Computed values

trigonal SnGeSi in No. 156, +2% biaxial strain in the (0001) plane, other dimensions held by HSE06 => lowest zone-center optical phonon frequency (negative if imaginary) 50.17 cm-1
MgSnTe2 in P3m1 by SevenNet-l3i5 (machine-learned potential) => E_form -0.53 eV/atom
monoclinic In2Al2NP3 in No. 5 by DD-RSH-CAM => calculated electronic band gap 1.34 eV
tetragonal B2SbAs in No. 115 by r2SCAN => mass density 5.706 g/cc, mean nearest-neighbour distance 2.149 Å, average distance d_avg from As to the 4 nearest atoms 2.119 Å, average distance d_avg from Sb to the 4 nearest atoms 2.238 Å
NbW3 in Immm by LDA (remark: doubtful) => avg. Fermi velocity vF 7.993 10⁵ m/s
monoclinic Cs2HgPbS4 in No. 5 by LDA => calculated electronic band gap 1.03 eV
orthorhombic HgSe in No. 59 by PBEsol => lowest zone-center optical phonon frequency (negative if imaginary) 16.71 cm-1
orthorhombic In2Te in No. 63 by r2SCAN => E_form -0.26 eV/atom; vs lab value: In2Te (phase not stated): formation enthalpy = -19 kcal/mol (298 K)
tetragonal TiPtNi2 in No. 123 by HSE06 => K0 229 GPa
rhombohedral BaNi3 in No. 166, +2% uniaxial strain along [0001], other dimensions held by r2SCAN (remark: without LO-TO splitting) => highest optical phonon frequency at Γ 263 cm-1
tetragonal VP in No. 109 by CHGNet 0.3.0 (machine-learned potential) (remark: without LO-TO splitting) => highest optical phonon frequency at Γ 362 cm-1
cubic Mn3InC in No. 221 by HISS => volume 15.4 Å³ per atom
trigonal BaCo2F6 in No. 162, +0.8% uniaxial strain along [11-20] by HSE06 => maximum site-projected spin moment 2.742 μB, strain energy per atom 0.161 meV/atom, stress along the uniaxial loading direction (positive for tension) 0.413 GPa
monoclinic Mg6Hf2ZrIn3 in No. 12, at 2 GPa by PBEsol => volume 20.2 Å³ per atom
orthorhombic ordered Cs0.5K0.5Na0.5Li0.5Te in No. 25 by HISS (remark: doubtful: it includes the strain energy of another functional's geometry) => mixing energy relative to CsKNa2Te2 and CsKLi2Te2 in the P4mm structure 19.91 meV/atom
monoclinic ordered Zr0.5Ti0.5Si in No. 11 by r2SCAN => E_form -0.86 eV/atom
monoclinic HfS3 in No. 11, +1.5% uniaxial strain along [010] by HSE06+D3 => lowest zone-center optical phonon frequency (negative if imaginary) 70.25 cm-1
Cu2CdSnSSe3 in Cm, +1% uniaxial strain along [010] by PBEsol (remark: without LO-TO splitting) => highest optical phonon frequency at Γ 305 cm-1
orthorhombic CsAuO in No. 63 by r2SCAN => one-third of the trace of the high-frequency dielectric tensor 3.458
cubic ZnGa7 in No. 225 by LDA => D(E) averaged from about 0.2 eV below to about 0.2 eV above EF 0.369 states/eV per atom
trigonal In3Ga3S3Te2Se in No. 157 by rev-vdW-DF2 => calculated electronic band gap 0.37 eV
tetragonal ordered W0.5Mo2.5Al in No. 115 by PBEsol => elastic stiffness constant C33 476.7 GPa, elastic stiffness constant C44 112.9 GPa, polycrystalline Poisson's ratio ν (Hill average) 0.268, polycrystalline longitudinal sound velocity 6.516 km/s, vt (polycrystal) 3.671 km/s, θD^el 493.7 K
monoclinic MgPb4Te2S2Se in No. 12 by PBEsol => volume 27.6 Å³ per atom
tetragonal CuFeSb in No. 129 by PBEsol => θD^el 321.6 K
chalcopyrite CuGaSe2 in No. 122, +1.6% uniaxial strain along [100], other dimensions held by CHGNet 0.3.0+D3(BJ) (machine-learned potential) => lowest zone-center optical phonon frequency (negative if imaginary) 30.80 cm-1
TaWSe3Te in P3m1, -1.5% biaxial strain in the (0001) plane by HSE06 => calculated electronic band gap 0.00 eV
monoclinic Cu2ZrTe3 in No. 12, at 8 GPa by r2SCAN => cell parameter a 19.59 Å, unit cell dimension b 3.923 Å, c-axis lattice parameter 7.021 Å, mass density 7.458 g/cc, mean nearest-neighbour distance 2.576 Å, shortest Zr–X distance (X in the first shell) 2.747 Å
BaAu2O2 in I41/amd by PBEsol+U => electron band mass 0.31 m0
hexagonal PdNiP in No. 189 by r2SCAN => D(E) averaged from about 0.2 eV below to about 0.2 eV above EF 0.588 states/eV per atom
monoclinic GaAlNP in No. 9 by PET-OMat-S (machine-learned potential) => lowest zone-center optical phonon frequency (negative if imaginary) 141.3 cm-1
orthorhombic Sr2SnO4 in No. 64, at 2.5 GPa by HSE06 => calculated minimum vertical band gap 4.992 eV; vs lab value: Sr2SnO4 (Cmce) at ambient pressure: optical gap = 4.6 eV (roughly, at an unstated temperature, by optical absorption)
trigonal YSc4InN6 in No. 156 by r2SCAN+D3(BJ)-ATM => calculated electronic band gap 0.78 eV